When tetragonal Pb$_2$CsBr$_5$ (I4/mcm, No. 140) is calculated with BEEF-vdW, Reuss's bound, as under hydrostatic pressure, the B$_0$ is 11 GPa. Experimentally, it has a bulk modulus of 11.5 GPa (tetragonal layered, high-pressure diffraction).